DFT results

When Cd4SSe2Te (R3m) (on the lattice of Hg4SSe2Te) is calculated with r2SCAN meta-GGA, the calculated smallest direct gap is 0.392 eV.

When zinc-blende BP (F-43m) (-3.6% biaxial strain in the (111) plane) is calculated with DD-RSH-CAM, the calculated smallest direct gap is 3.730 eV. When BP (F-43m) is measured, the smallest direct gap is 4.25 eV (film, photo- and electroreflectance).